Calculated properties

| Crystal | Space group | System | expt. | Method | Remark | Result |
|---|---|---|---|---|---|---|
| IrInBi (110) | #216 | 11.4 Å film | - | PET-OMAD-S (machine-learned potential) | - | γ_surf 0.8 J m-2 |
| tantalum tetratelluride (110) | #124 | 9.2 Å film | bulk TaTe4 (P4/mcc): band gap 0 eV (metallic, no gap) | HSE | doubtful: the step to a band edge, which was taken from another method's bands, may not hold here | calculated bandgap 0.0 eV |
| β-tin nitride | - | point defect C_N (site 2 of 2), 1 in 16 | - | GGA-PBE | - | ΔE_sub 2.4 eV |
| WGeSi | #65 | - | - | PET-MAD-S 1.6 (machine-learned potential) | without LO-TO splitting | maximum zone-center phonon frequency (no LO-TO splitting) 393 cm^-1 |
| ordered CdS0.5Se0.5 | #186 | - | - | HSE06@PBE | - | calculated min. direct gap 1.526 eV |
| AlBAs2 (11-20) | #160 | 16.7 Å film | - | DFT-LDA | doubtful: it includes the strain energy of another functional's geometry | γ_surf 0.7 J m-2 |
| Al4SiO8 (001) | #12 | 14.8 Å film | - | GGA-PBEsol | - | ⟨dNN⟩ 1.776 Å; z_max − z_min of the slab's atomic positions 14.14 Å; minimum interatomic distance 1.731 Å |
| TiTaGe2Si2 | #5 | - | - | GGA-PBE | doubtful: it includes the strain energy of another functional's geometry | ΔEf -0.4 eV/atom |
| CaCo2As2 (101) | #139 | 11.2 Å film | - | SevenNet-l3i5 (machine-learned potential) | - | γ_surf 0.7 J m-2 |
| iron platinum (11-20) | #166 | 9.4 Å film | - | GGA-PBEsol | - | ⟨dNN⟩ 2.569 Å; z_max − z_min of the slab's atomic positions 7.920 Å; minimum interatomic distance 2.477 Å |
| NiCu2 | #225 | point defect Ge_Cu, 1 in 16 | - | GGA-PBE | doubtful: the moment doesn't fit the electron count, so bands are partly filled on this k-mesh | total spin magnetic moment of the cell 1.227 Bohr magnetons; maximum local spin moment 0.128 Bohr magnetons |
| pyrite iron disulfide (001) | #205 | 5.3 Å film | - | GGA-PBE | doubtful | VBM depth below vacuum 4.5 eV |